Simulation summary

Crystal, Space group, System, Functional, Remark, Result, measured
chalcopyrite BeSiN2, I-42d, "C substituting for N, 1 in 16", DFT-PBEsol, -, lattice parameter a 4.063 Å; lattice constant c 8.179 Å; ⟨d⟩ from the doped site to its 4 NNs 1.823 Å; atomic volume change ΔΩ/Ω0 1.171 %, -
wurtzite ZnO, P63mc, "(10-10) surface, 5.6 Å film", HSE06@PBE, -, theoretical minimum direct band gap 2.999 eV, "bulk ZnO (wurtzite, P63mc): band gap 3.37 eV"
rock salt BaSe (001), -, 9.8 Å slab, PBEsol+SOC, -, electron affinity 2.44 eV, "BaSe (cubic, Fm-3m): electron affinity 0.95 eV (298 K)"
CaBe2Ge2, "P4/nmm, tetragonal", "neutral point defect V_Ge (4-fold site), 30-atom supercell, referenced to the pure elements", DFT (LDA), doubtful: it includes the strain energy of another functional's geometry, formation energy 1.34 eV, -
Zr2GeSiO8, "I-4, tetragonal", -, r²SCAN+D3(BJ), -, E_form -3.12 eV per atom, -
CaCdPb, P-62m, "Sc substituting for Ca, 11.1% Sc", DFT-PBEsol, -, electronic density of states near the Fermi level (within about 0.4 eV) 0.274 states/eV per atom, -
NiCuSi, F-43m, "neutral Si vacancy, 24-atom cell", DFT-r2SCAN, -, electronic density of states near the Fermi level (within about 0.4 eV) 0.515 states/eV per atom, -
AgZn2, "P6_3/mmc, hexagonal", -, r²SCAN+rVV10, "doubtful: the k-mesh, or the interpolation on it, may be too coarse", electronic density of states near the Fermi level (within about 0.4 eV) 0.197 states/eV per atom, -
Ca2CuO2Br2, -, "point defect Te_Br in a sheet, 1 out of 8", PW91, doubtful, E_vac − EF 5.71 eV, -
InGaN2, Pmn21, "(100) surface, 5.1 Å film", DFT-PBEsol, doubtful: it includes the strain energy of another functional's geometry, specific surface energy 1.61 J/m², -
TaVO5 (100), "Pmn2_1, orthorhombic", 5.6 Å slab, DFT-PBEsol, -, E_vac − E_VBM 6.55 eV, -
La2Y2Lu2O9, "P3m1, trigonal", "neutral point defect Cu_i, 45-site supercell", DFT-r2SCAN, doubtful, net spin magnetization integrated over the cell 1 Bohr magnetons, -
Si2N2O (010), "Cmc2_1, orthorhombic", 11.0 Å slab, PBEsol+D3(BJ), -, theoretical band gap Eg 3.11 eV, -
Bi2SSe2, "R-3m, rhombohedral", "atomically thin sheet, 1 monolayer", PBE+D3(BJ), -, E_vac − E_VBM 5.94 eV, -
GaSb, "I-4m2, tetragonal", -, DFT-PBE, -, electronic density of states near the Fermi level (within about 0.2 eV) 0.416 states/eV per atom; mean Fermi velocity ⟨vF⟩ 11.51 10⁵ m/s, -
CoGe, Pm-3m, "(110) surface, 8.2 Å film", DFT-PBEsol, -, theoretical band gap Eg 0.00 eV, "bulk CoGe (P213): band gap 0 eV (metallic, no gap)"
SnPbGeSiO8, Pmmm, -, DFT-HSE06, doubtful: it includes the strain energy of another functional's geometry, mixing enthalpy with respect to Pmmm Sn2GeSiO8 and Pmmm Pb2GeSiO8 -7.618 meV per atom, -
rock-salt TaC, Fm-3m, "(001) surface, 8.9 Å film", DFT (LDA), -, electronic density of states near the Fermi level (within about 0.2 eV) 0.313 states/eV per atom, -
MoGe2, Pnma, "(001) surface, 12.8 Å film", DFT-PBEsol, -, ⟨dNN⟩ 2.572 Å; film thickness measured between the outermost atomic centers 11.21 Å; minimum nearest-neighbour distance 2.518 Å, -
Cd4SSeTe2, Pmm2, -, MACE-MPA-0 (machine-learned potential), -, compression modulus 39 GPa, -
TlGaSeS, "Fmmm, orthorhombic", -, HSEsol, -, theoretical band gap Eg 0.89 eV, -
HfTa2O6, "I4/mmm, tetragonal", -, DFT-PBEsol, -, electronic density of states near the Fermi level (within about 0.2 eV) 0.964 states/eV per atom, -
cubic ZnSe (110), -, 10.1 Å slab, DFT-HSE06, -, theoretical minimum direct band gap 2.760 eV, "bulk ZnSe (F-43m): band gap 2.58 eV (298 K, direct)"
In3GaPSb3, "Amm2, orthorhombic", "neutral point defect V_Ga, 32-atom supercell, referenced to the pure elements", DFT-r2SCAN, doubtful, formation energy 2.28 eV, -
In5GaAl2P8, "Amm2, orthorhombic", -, HSE06@PBE, -, theoretical band gap Eg 1.74 eV, -
ordered In0.25Ga0.75Te, "P3m1, trigonal", "neutral point defect V_Ga (site 2 of 3), 32-site supercell", PBE+D3(BJ), doubtful, net spin magnetization integrated over the cell 0.189 Bohr magnetons; highest spin moment of any atom 0.018 Bohr magnetons, -
Sn3Se3S2O, -, atomically thin sheet, HSE03, doubtful: it includes the strain energy of another functional's geometry, mixing energy relative to isostructural Sn3Se4S2 and Sn3S2O4 sheets 50.76 meV per atom, -
CdBi2O6, "Pmn2_1, orthorhombic", -, DFT-PBEsol, -, compression modulus 94 GPa, -
MgCo2S4, Fd-3m, "P substituting for S, 1 in 16", DFT (LDA), doubtful: it includes the strain energy of another functional's geometry, substitutional energy 1.45 eV, -
CdSnAs2, R-3m, "(11-20) surface, 6.0 Å film", DFT-r2SCAN, -, ⟨dNN⟩ 2.689 Å; film thickness measured between the outermost atomic centers 4.046 Å; minimum nearest-neighbour distance 2.663 Å, -
HfSnO4 (010), "P2_1/m, monoclinic", 7.0 Å slab, SevenNet-0+D3(BJ) (machine-learned potential), -, specific surface energy 1.39 J/m², -
LiNiO2, "I4_1/amd, tetragonal", -, PET-MAD-S 1.6 (machine-learned potential), -, atomic volume 8.0 Å³ per atom, -